- Cs2CaZnAs2 (P-4m2): HSE06 cell length a 4.768 Å, c lattice constant 8.680 Å, theoretical density 4.385 g/cm^3, mean NN distance 3.123 Å, mean nearest-neighbour (NN) distance of zinc for a coordination number of 4 2.832 Å
- Ba4SSe3 (Cmmm): r²SCAN cell length a 9.324 Å, lattice parameter b 13.18 Å, c lattice constant 4.661 Å, theoretical density 4.743 g/cm^3, mean NN distance 3.278 Å, min. Ba–1NN distance 3.260 Å
- MnFeGa2 (#123): GGA-PBEsol cell length a 3.708 Å, c lattice constant 3.630 Å, theoretical density 8.325 g/cm^3, mean NN distance 2.595 Å, mean nearest-neighbour (NN) distance of gallium for a coordination number of 12 2.604 Å
- ScHfZr3 (#8): r²SCAN cell length a 10.12 Å, lattice parameter b 4.508 Å, c lattice constant 7.165 Å, theoretical density 7.111 g/cm^3, mean NN distance 3.181 Å, lattice angle β of the conventional cell 134.8 deg
- Ge2As2Te5 (#164), uniaxial strain ∥ [11-20]: -1.5%: r2SCAN+rVV10 cell length a 4.106 Å, c lattice constant 16.96 Å, theoretical density 6.313 g/cm^3, mean NN distance 2.872 Å, min. As–1NN distance 2.811 Å, longest center-to-vertex distance in the As coordination polyhedron 3.013 Å [experiment: unstrained Ge2As2Te5 (trigonal, P-3m1): a = 4.084, c = 17.01 Å, density = 6.3 g/cm³ (X-ray density)]
- AgCu2PS4 (#31), biaxially strained by +0.8% in the (001) plane: r²SCAN cell length a 7.695 Å, lattice parameter b 6.318 Å, c lattice constant 6.141 Å, theoretical density 4.385 g/cm^3, mean NN distance 2.188 Å, min. P–1NN distance 2.080 Å [experiment: AgCu2PS4 (Pmn21): a = 7.632, b = 6.292, c = 6.176 Å (single crystal, 293 K, single-crystal X-ray diffraction, on the paper's own axes)]
- alpha-scandium: r²SCAN cell length a 3.332 Å, c lattice constant 5.197 Å, theoretical density 2.988 g/cm^3, mean NN distance 3.233 Å, mean nearest-neighbour (NN) distance of scandium for a coordination number of 12 3.282 Å [experiment: a = 3.308, c = 5.265 Å (hcp, 293 K), density = 2.989 g/cm³ (α, 273 K)]
- CSe (#62): r2SCAN+D3(BJ) cell length a 8.025 Å, theoretical density 2.778 g/cm^3, mean NN distance 1.667 Å, min. C–1NN distance 1.667 Å, longest center-to-vertex distance in the C coordination polyhedron 1.667 Å
- VTl2F4 (#139), biaxially strained by +1.6% in the (001) plane: r²SCAN cell length a 4.199 Å, c lattice constant 13.79 Å, theoretical density 7.317 g/cm^3, mean NN distance 2.274 Å, min. V–1NN distance 2.058 Å, longest center-to-vertex distance in the V coordination polyhedron 2.100 Å
- Ni3Sn (#139), biaxially strained by -2% in the (110) plane: r²SCAN cell length a 3.781 Å, c lattice constant 6.919 Å, theoretical density 9.909 g/cm^3, mean NN distance 2.562 Å, min. Sn–1NN distance 2.562 Å, longest center-to-vertex distance in the Sn coordination polyhedron 2.731 Å
- Cu3Zn (P63/mmc): r²SCAN cell length a 5.129 Å, c lattice constant 4.177 Å, theoretical density 8.936 g/cm^3, mean NN distance 2.549 Å
- ordered Sc0.25Ga0.5Al0.25N (#115), biaxially strained by -2% in the (110) plane: r²SCAN cell length a 3.236 Å, c lattice constant 8.942 Å, theoretical density 4.747 g/cm^3, mean NN distance 1.947 Å, min. N–1NN distance 1.896 Å, longest center-to-vertex distance in the N coordination polyhedron 2.060 Å
- Ca3YLu2Rh6 (#65): r²SCAN cell length a 4.768 Å, lattice parameter b 14.32 Å, c lattice constant 6.803 Å, theoretical density 8.411 g/cm^3, mean NN distance 2.877 Å
- Ca4PBr5 (#12): GGA-PBEsol cell length a 18.03 Å, lattice parameter b 4.157 Å, c lattice constant 8.191 Å, theoretical density 3.304 g/cm^3, mean NN distance 2.864 Å, lattice angle β of the conventional cell 104.7 deg
- ZnAlAsSe (#160): r²SCAN cell length a 4.009 Å, c lattice constant 19.62 Å, theoretical density 4.492 g/cm^3, mean NN distance 2.431 Å, min. Zn–1NN distance 2.423 Å, longest center-to-vertex distance in the Zn coordination polyhedron 2.486 Å
- In2Ga5N4As3 (#8): r²SCAN cell length a 15.71 Å, lattice parameter b 3.603 Å, c lattice constant 8.885 Å, theoretical density 6.096 g/cm^3, mean NN distance 2.096 Å, lattice angle β of the conventional cell 111.4 deg
- orthorhombic silver aluminate, uniaxial strain ∥ [001]: +1.5%: r²SCAN cell length a 5.366 Å, lattice parameter b 6.923 Å, c lattice constant 5.499 Å, theoretical density 5.425 g/cm^3, mean NN distance 1.908 Å, min. O–1NN distance 1.759 Å [experiment: AgAlO2 (Pna21): a = 5.431, b = 6.98, c = 5.375 Å (diffraction, on the paper's own axes)]
- rhodium (Rh) (#194), biaxially strained by +1% in the (0001) plane: r²SCAN cell length a 2.715 Å, c lattice constant 8.726 Å, theoretical density 12.27 g/cm^3, mean NN distance 2.686 Å, min. Rh–1NN distance 2.686 Å, longest center-to-vertex distance in the Rh coordination polyhedron 2.715 Å [experiment: unstrained Rh (Fm-3m): density = 12.41 g/cm³ (wrought metal)]
- HfZrTiS6 (#8), uniaxial strain ∥ [010]: -1.2%: r2SCAN+D3(BJ) cell length a 13.22 Å, lattice parameter b 3.534 Å, c lattice constant 8.495 Å, theoretical density 4.421 g/cm^3, mean NN distance 2.479 Å, min. Zr–1NN distance 2.537 Å
- ordered Ga0.6In0.4As0.8Sb0.2 (#44): r²SCAN cell length a 4.184 Å, lattice parameter b 4.198 Å, c lattice constant 29.82 Å, theoretical density 5.456 g/cm^3, mean NN distance 2.546 Å
- A-type yttrium oxide (#164): r²SCAN cell length a 3.656 Å, c lattice constant 5.848 Å, theoretical density 5.538 g/cm^3, mean NN distance 2.271 Å, min. Y–1NN distance 2.197 Å, longest center-to-vertex distance in the Y coordination polyhedron 2.565 Å [experiment: Y2O3 (bixbyite, Ia-3): density = 5.04 g/cm³]
- ZnAlNO (#29): r²SCAN cell length a 5.477 Å, lattice parameter b 6.311 Å, c lattice constant 5.097 Å, theoretical density 4.613 g/cm^3, mean NN distance 1.868 Å
- GeS (P213): GGA-PBEsol cell length a 5.341 Å, theoretical density 4.565 g/cm^3, mean NN distance 2.632 Å [experiment: GeS (amorphous): density = 3.31 g/cm³ (freshly precipitated powder)]
- Sc2Ni2Ge (#71): r²SCAN cell length a 4.012 Å, lattice parameter b 5.035 Å, c lattice constant 7.744 Å, theoretical density 5.943 g/cm^3, mean NN distance 2.502 Å, min. Ni–1NN distance 2.363 Å
- Sc2InAlN4 (P4mm): HSE06 cell length a 3.162 Å, c lattice constant 8.813 Å, theoretical density 5.421 g/cm^3, mean NN distance 2.124 Å, min. In–1NN distance 2.180 Å, longest center-to-vertex distance in the In coordination polyhedron 2.313 Å
- ordered Sn0.875Ge0.125 (#8), at 4 GPa: r²SCAN cell length a 16.54 Å, lattice parameter b 4.438 Å, c lattice constant 7.687 Å, theoretical density 6.000 g/cm^3, mean NN distance 2.688 Å, min. Ge–1NN distance 2.626 Å
- ordered AlAs0.8Sb0.2 (#44): r²SCAN cell length a 4.086 Å, lattice parameter b 20.44 Å, c lattice constant 5.768 Å, theoretical density 3.835 g/cm^3, mean NN distance 2.478 Å
- ZrTiNbAu (#35): r²SCAN cell length a 4.750 Å, lattice parameter b 4.748 Å, c lattice constant 6.567 Å, theoretical density 9.620 g/cm^3, mean NN distance 2.848 Å, mean nearest-neighbour (NN) distance of zirconium for a coordination number of 14 3.109 Å
- LaAuSn (P63mc), -1% biaxial strain in the (0001) plane: r²SCAN cell length a 4.713 Å, c lattice constant 8.199 Å, theoretical density 9.572 g/cm^3, mean NN distance 2.920 Å, min. Sn–1NN distance 2.772 Å, longest center-to-vertex distance in the Sn coordination polyhedron 2.772 Å [experiment: unstrained LaAuSn (LiGaGe-type hexagonal, P63mc): a = 4.738, c = 7.863 Å (single crystal, 296 K, single-crystal XRD)]
- SrOsRuO6 (#149): r²SCAN cell length a 5.283 Å, c lattice constant 5.123 Å, theoretical density 6.368 g/cm^3, mean NN distance 1.986 Å
- cubic magnesium silicide, biaxially strained by +1% in the (111) plane: r²SCAN cell length a 6.362 Å, theoretical density 1.979 g/cm^3, mean NN distance 2.733 Å, min. Si–1NN distance 2.733 Å, longest center-to-vertex distance in the Si coordination polyhedron 2.762 Å, (111) out-of-plane strain -0.389 % [experiment: unstrained Mg2Si (Fm-3m): density = 1.94 g/cm³ (300 K); unstrained Mg2Si (cubic, Fm-3m): a = 6.403 Å]
- B4P3Sb (#38): r²SCAN cell length a 3.331 Å, lattice parameter b 6.683 Å, c lattice constant 9.471 Å, theoretical density 4.063 g/cm^3, mean NN distance 1.991 Å, min. B–1NN distance 1.925 Å